Formula	Space group	Case	Theory	Remark	Conduction band minimum below the vacuum level [eV]	lab value
GeSiO₄(001) slab	P2₁	14.0 Å film	DFT-LDA	-	5.63	-
SnMoO₅	P2₁/m	2D slab, 1 layer	HSE06@PBE	-	5.23	-
w-BN	P63mc	(10-10) surface, 6.6 Å film	DFT (PBEsol)	-	1.43	BN (cubic, F-43m): electron affinity = -0.3 eV
ZrNF(110) slab	F-43m	7.3 Å film	DFT (PBE)	-	1.97	-
zinc-blende SiGe(110) slab	F-43m	9.8 Å film, hydrogen-capped	DFT (PBEsol)	-	3.51	-
GaAlN2	Pmn21	(100) surface, 9.5 Å film	PBEsol+D3	-	3.59	-
1T-SnSe₂	-	2D slab, 4 layers	DFT (r2SCAN)	-	5.31	SnSe2 (P-3m1): electron affinity = 5.18 eV (n-type)
In5GaSe4S2	Cm	sheet, 2 layers	HSE06@PBE	doubtful	4.29	-
ZnSe(110) slab	-	18.3 Å film	DFT-LDA	-	4.61	electron affinity = 4.12 eV ((110) face, photoemission ionisation energy minus band gap)
α-RbAlF₄(100) slab	P4/mbm	10.4 Å film	DFT (PBEsol)	-	1.47	-
beta-Si₃N₄(0001) slab	P6₃/m	7.3 Å film	vdW-DF-cx	-	3.94	Si3N4 (amorphous): electron affinity = 2 eV
Ta₂O₅(010) slab	Pmmn	6.6 Å film	DFT (PBE)	-	3.59	Ta2O5 (phase not stated): electron affinity = 3.2 eV